Simulation summary

Task: estimate the r²SCAN+D3 result for hexagonal close-packed Tm.
Answer: cell length a 3.506 Å and unit-cell edge length c 5.622 Å
Experimentally, it has a = 3.54 Å (hexagonal).

Task: estimate the revTPSS result for half-Heusler ZrCoSb (F-43m).
Answer: cell length a 6.029 Å
Measurements on ZrCoSb (F-43m) find a = 6.068 Å (MgAgAs type (half-Heusler)).

Task: estimate the revTPSS result for SbTeI (C2/m).
Answer: cell length a 14.168 Å, length of lattice vector b 4.225 Å, unit-cell edge length c 9.334 Å and beta 129.68 degrees
Experimentally, it has a = 13.698, b = 4.229, c = 9.191 Å (monoclinic, single crystal, single-crystal XRD, on the paper's own axes).

Q: What does MS2 give for SnNbNi2 (Fm-3m)?
A: The cell length a is 6.126 Å.
In the lab, SnNbNi2 (Fm-3m) shows a = 6.156 Å (diffraction).

Q: What does DFT-LDA give for CoNb2O6 (Pbcn)?
A: The cell length a is 13.581 Å, the length of lattice vector b is 5.501 Å and the unit-cell edge length c is 4.952 Å.
In experiments on it, a = 14.134, b = 5.702, c = 5.038 Å (orthorhombic columbite, 2.5 K, Pbcn setting, diffraction, on the paper's own axes).

Q: What does revTPSS give for AgLaSb2 (P4/nmm)?
A: The cell length a is 4.398 Å and the unit-cell edge length c is 10.670 Å.
In the lab, it shows a = 4.394, c = 10.868 Å (tetragonal layered, single crystal, 240 K, single-crystal X-ray diffraction).

Task: estimate the revTPSS result for rock-salt LaSb (Fm-3m).
Answer: cell length a 6.502 Å
When LaSb (Fm-3m) is measured, a = 6.49 Å (powder, X-ray diffraction).

Q: What does HSEsol give for rhombohedral Bi2Se3 (R-3m)?
A: The cell length a is 4.111 Å and the unit-cell edge length c is 29.279 Å.
When it is measured, a = 4.14, c = 28.701 Å (rhombohedral, 300 K, hexagonal setting, powder XRD).

Q: What does revTPSS give for half-Heusler NiTiSb?
A: The cell length a is 5.873 Å.
Experiment gives it a = 5.872 Å (diffraction).

Task: estimate the r²SCAN0 result for monoclinic MnBiO3 (C2/c).
Answer: cell length a 9.527 Å, length of lattice vector b 5.620 Å, unit-cell edge length c 9.846 Å and beta 111.02 degrees
In the lab, it shows a = 9.569, b = 5.602, c = 9.879 Å (single crystal, 4.8 K, single-crystal X-ray diffraction, on the paper's own axes).

Task: estimate the revTPSS result for half-Heusler CoTiSb.
Answer: cell length a 5.821 Å
In the lab, CoTiSb (F-43m) shows a = 5.882 Å (half-Heusler, MgAgAs type, ceramic, 300 K, X-ray powder diffraction with Ge standard).

Q: What does revTPSS give for rhombohedral SbI3 (remark: it relaxed far from the starting structure)?
A: The cell length a is 7.577 Å and the unit-cell edge length c is 26.068 Å.
Measurements on it find a = 7.48, c = 20.9 Å (diffraction).